Within r²SCAN, InAgTe2 (space group R3m) is found to have an average DOS within approximately ±0.2 eV of the Fermi level of 0.135 states/eV per atom, a G_Hill of 11.30 GPa, a Hill-averaged Young's modulus of 30.92 GPa, an energy difference ΔE with respect to the I-42d phase of 62.85 meV per atom, a νH of 0.368 and a longitudinal sound velocity vl (polycrystalline) of 3.059 km/s. Experimentally, InAgTe2 (I-42d) has a longitudinal speed of sound of 3.125 km/s (polycrystal, 295 K, ultrasonic pulse-echo).